{"formula": "Pb2ZrTiO6", "sg": "P4mm", "xc": "r2SCAN+rVV10", "V/N [Å³/atom]": 14}
{"formula": "TcO(SO4)", "sg": "C2/c, no. 15", "xc": "r²SCAN", "maximum on-site magnetic moment [μB]": 1.58, "magnetization [T]": 0.41}
{"formula": "Sr2NiSeO6", "sg": "Fm-3m, no. 225", "xc": "r²SCAN", "V/N [Å³/atom]": 11}
{"formula": "KReO2F4", "sg": "P-421m, no. 113", "xc": "DD-r2SCANH with spin-orbit coupling", "computed band gap [eV]": 8.0}
{"formula": "stannite Ag2ZnGeS4", "xc": "DD-RSH-CAM with spin-orbit coupling", "computed smallest vertical gap relative to the band gap Eg, both from DD-RSH-CAM [eV]": 0.00}
{"formula": "CeCoCu", "sg": "Pnma", "xc": "r²SCAN", "ρ_calc [g/cm³]": 8.94, "cohesive energy per atom [eV per atom]": 4.23, "DOS at EF [per eV per atom]": 0.62}
{"formula": "Co2VO4", "sg": "I41/amd", "xc": "r2SCAN+U+rVV10", "V/N [Å³/atom]": 10}
{"formula": "IrIn4I", "sg": "P4/nbm, no. 125", "case": "without spin polarization", "xc": "r²SCAN", "computed band gap [eV]": 0.0}
{"formula": "NaYO2", "sg": "C2/c, no. 15", "xc": "GGA-PBE", "V/N [Å³/atom]": 14, "experiment": "volume 13.62 Å³/atom (diffraction)"}
{"formula": "Lu2Ni7", "sg": "R-3m, no. 166", "xc": "GGA-PBE", "E_f [eV per atom]": -0.4}
{"formula": "CsTlY2Te4", "sg": "R-3m, no. 166", "xc": "r2SCAN+rVV10", "ρ_calc [g/cm³]": 5.84, "formation energy ΔEcp relative to the most competing phases [meV atom⁻¹]": 2, "cohesive energy per atom [eV per atom]": 4.19}
{"formula": "NiAs-type BaO", "sg": "P63/mmc", "xc": "TASK", "computed Eg^dir − Eg (TASK) [eV]": 0.04}
{"formula": "LiYSi", "sg": "P-62m, no. 189", "xc": "r²SCAN", "bulk modulus B0 [GPa]": 65}
{"formula": "Na3Sc2V3O12", "sg": "Ia-3d", "xc": "r²SCAN", "r2SCAN-calculated ε_inf": 3.78}
{"formula": "Pa2Au2In", "sg": "P4/mbm, no. 127", "xc": "r²SCAN", "shear modulus G [GPa]": 27, "E-modulus [GPa]": 74}
{"formula": "Zr3Ti2Si3", "sg": "P63/mcm, no. 193", "xc": "GGA-PBE", "ρ_calc [g/cm³]": 5.36, "formation energy ΔEcp relative to the most competing phases [meV atom⁻¹]": -36, "cohesive energy per atom [eV per atom]": 6.21, "DOS at EF [per eV per atom]": 0.48}
{"formula": "MgZn2BeTe4", "sg": "Pmn21, no. 31", "xc": "r2SCAN+rVV10", "ρ_calc [g/cm³]": 5.04, "formation energy ΔEcp relative to the most competing phases [meV atom⁻¹]": 22, "cohesive energy per atom [eV per atom]": 3.00}
{"formula": "Li2Mn2OTe2", "sg": "I4/mmm, no. 139", "case": "element: Mn", "xc": "r2SCAN+U+V", "average Hubbard interaction ⟨U⟩ by the linear-response (LR) method at the r2SCAN level [eV]": 4.81, "mean extended Hubbard parameter V for metal–ligand pairs (r2SCAN, linear response) [eV]": 0.13}
{"formula": "HgSi2S5", "sg": "I-4", "xc": "GGA-PBE", "ρ_calc [g/cm³]": 1.91, "formation energy ΔEcp relative to the most competing phases [meV atom⁻¹]": 13, "cohesive energy per atom [eV per atom]": 3.61}
{"formula": "KNaCuAs", "sg": "Pmma, no. 51", "xc": "GGA-PBEsol", "ρ_calc [g/cm³]": 3.48}
{"formula": "CsNaGeF6", "sg": "F-43m, no. 216", "xc": "r²SCAN", "V/N [Å³/atom]": 17}
{"formula": "ordered Mg0.25Zn0.75Te", "sg": "P-4m2, no. 115", "xc": "PBEsol, fully quasi-harmonic", "direction-averaged CLTE (PBEsol, full QHA, T = 300 K) [×10⁻⁶ K⁻¹]": 7.8}
{"formula": "BaIr2P2", "sg": "I4/mmm, no. 139", "xc": "r²SCAN", "ρ_calc [g/cm³]": 9.70, "formation energy ΔEcp relative to the most competing phases [meV atom⁻¹]": 28, "cohesive energy per atom [eV per atom]": 5.59, "DOS at EF [per eV per atom]": 0.49}
{"formula": "Zn2MoO4", "sg": "Imm2, no. 44", "xc": "r2SCAN+D4", "ρ_calc [g/cm³]": 6.33, "formation energy ΔEcp relative to the most competing phases [meV atom⁻¹]": 68}